Calculated properties

V3W3N4 (space group P4mm), Va_V⁰ defect (site 2 of 3), 40-atom cell, from the pure elements by r2SCAN meta-GGA → formation energy 2.39 eV
monoclinic hafnia (space group P21/c), In_Hf defect, 1 in 8 by DD-r2SCANH → theoretical widest gap near the Fermi level 4.966 eV, theoretical gap between filled and empty levels 1.024 eV, net spin moment of the cell 1 μB, largest spin moment on one atom 0.461 μB; vs observed: undoped HfO2 (P21/c): band gap 5.9 eV